Computed values

- bcc Fe(001), 7.0 Å slab: PBEsol (remark: doubtful) spin polarisation near the Fermi level -24.24 %
- Ga4P3N (space group P-43m): PBE lattice constant a 5.268 Å
- SnPbO2 (space group P4mm): HSE03 computed band gap 0.97 eV
- monoclinic HfTa5N6 (space group C2/m): PBE density 14.72 g/cm³, mean distance to the nearest neighbour 2.191 Å, lattice constant a 16.23 Å, lattice constant b 3.105 Å, lattice constant c 5.514 Å, β of the conventional cell 108.5 °
- Mg2Be4P3N (space group Cm), (010) surface, 3.5 Å film: MACE-MPA-0+D3(BJ) (machine-learned potential) surface energy 1.11 J/m2
- bcc Mo(110), 8.9 Å slab: PBE surface energy 2.86 J/m2; vs experiment: Mo (Im-3m): mean surface energy 1.96 J/m² (solid-vapor, at the melting point)
- cristobalite-like BPO4: SCAN computed widest gap near the Fermi level 8.185 eV, computed gap between filled and empty levels 8.185 eV
- monoclinic HfO2 (space group P21/c), (001) surface, 10.6 Å film: PBE electron affinity 2.86 eV; vs experiment: HfO2 (phase not stated): electron affinity 2.7 eV
- RhGe (space group Pnma), (100) surface, 11.3 Å film: r2SCAN work function 4.64 eV
- cubic LiPd2Sn(110) (space group Fm-3m), 6.6 Å slab: r2SCAN work function 4.13 eV
- Mn3PdTe4 (space group C2/m), Ni substituting for Mn (next to 2 Mn and 6 Te), 1 in 12: PBE lattice constant a 13.95 Å, lattice constant b 4.151 Å, lattice constant c 7.215 Å, mean distance from the doped site to its 8 nearest neighbours 2.806 Å, change in volume per atom -1.413 %
- α-PbO2-type SnO2(001), 5.2 Å slab: PBEsol computed smallest direct gap 0.998 eV; vs experiment: SnO2 (Pbcn): band gap 3.74 eV (film, optical transmission)
- trigonal Nb2CN (space group P3m1), neutral N antisite on the C site, 36-atom supercell, elemental reference states: PET-OMAD-S (machine-learned potential) (remark: doubtful: it relaxed to a cell whose proportions differ from the given one's by over 8%) formation energy -1.84 eV
- epsilon-Ti2N (space group P42/mnm), (001) surface, 7.6 Å film: r2SCAN density of states within about 0.2 eV of the Fermi level 0.861 states/eV per atom
- beta-Si3N4 (space group P63/m), C substituting for N (site 2 of 2), 1 in 24: PBE computed widest gap near the Fermi level 2.733 eV; vs experiment: undoped Si3N4 (amorphous): band gap 5.0 eV (298 K)
- orthorhombic ZrRuP(010), 3.9 Å slab: PET-OMat-S (machine-learned potential) surface energy 2.08 J/m2
- tetragonal ZrAl3(100), 8.0 Å slab: PBEsol work function 4.32 eV; vs experiment: ZrAl3 (phase not stated): work function 3.31 eV (1400 K, approximate)
- orthorhombic YSc3InN5 (space group Imm2): PBEsol lowest optical phonon at the zone centre (negative if imaginary) 101.1 cm⁻¹
- alpha-cristobalite GeO2(100) (space group P41212), 7.4 Å slab: PBEsol electron affinity 5.05 eV
- monoclinic W2Cr5 (space group C2/m): optB88-vdW density of states within about 0.2 eV of the Fermi level 0.731 states/eV per atom
- trigonal Sn3Ge5CSi3 (space group P3m1), Al dopant on a Ge site (site 5 of 5), Al doping level: 6.67%: rev-vdW-DF2 lattice constant a 4.005 Å, lattice constant c 19.89 Å, mean distance from the doped site to its 4 nearest neighbours 2.504 Å, change in volume per atom 0.433 %
- gamma-HMnO2 (space group P21/c), Cl dopant on an O site (3-fold site), 1 out of 16: PBEsol (remark: doubtful: the moment doesn't fit the electron count, so bands are partly filled on this k-mesh) net spin moment of the cell 0.831 μB, largest spin moment on one atom 3.430 μB
- Si2N2O (space group Cmc21), (110) surface, 14.1 Å film: PBE0 computed band gap 5.99 eV
- tetragonal ordered Hf0.5Ti0.5O2(100) (space group I-4m2), 7.8 Å slab: HSE06 computed smallest direct gap 4.844 eV